C6H2B2Cl2O4 in P-1 (at 4 GPa) was studied in r²SCAN+D3(BJ)-ATM, where its volume equals 10.7 Å³ per atom. In the lab, C6H2B2Cl2O4 (P-1) at ambient pressure shows a volume of 13.04 Å³/atom (100 K, diffraction).
Within HSE06, PbCaSr in Pnma (+1.2% shear deformation between [010] and [001]) is found to have a theoretical band gap of 0.66 eV.